rock-salt EuSe by PBE+D3 (remark: without LO-TO splitting) => highest zone-center phonon 148 cm⁻¹; vs expt.: zone-centre TO phonon 130 cm⁻¹ (cubic, 4.2 K, Raman scattering)
gamma-CuI in F-43m by optB86b-vdW (remark: without LO-TO splitting) => highest zone-center phonon 132 cm⁻¹; vs expt.: highest zone-centre phonon 133 cm⁻¹ (single crystal, 80 K, Raman)
ErPO4 in I41/amd by HSE06+D3 (remark: without LO-TO splitting) => highest zone-center phonon 1098 cm⁻¹; vs expt.: highest zone-centre phonon 1060 cm⁻¹ (single crystal, 295 K, polarised Raman scattering)
Cu2ZnSnSe4 in I-42m by LDA (remark: without LO-TO splitting) => highest zone-center phonon 230 cm⁻¹; vs expt.: Cu2ZnSnSe4 (I-4): highest zone-centre phonon 236 cm⁻¹ (powder, Raman)
B2 CsBr by r²SCANh (remark: without LO-TO splitting) => highest zone-center phonon 69 cm⁻¹; vs expt.: highest zone-centre phonon 76.39 cm⁻¹ (measured phonon dispersion)
spinel ZnFe2O4 in Fd-3m by r²SCAN+U (remark: without LO-TO splitting) => highest zone-center phonon 662 cm⁻¹; vs expt.: highest zone-centre phonon 647 cm⁻¹ (spinel, 300 K, Raman spectroscopy)
scheelite-type BaWO4 in I41/a by PET-MAD, harmonic, on a structure that the potential relaxed and DFT didn't (remark: without LO-TO splitting) => highest zone-center phonon 925 cm⁻¹; vs expt.: highest zone-centre phonon 926 cm⁻¹ (scheelite, single crystal, 300 K, Raman scattering)
wurtzite BeO in P63mc by optB88-vdW (remark: without LO-TO splitting) => highest zone-center phonon 878 cm⁻¹; vs expt.: highest zone-centre phonon 1097 cm⁻¹ (bromellite, Raman)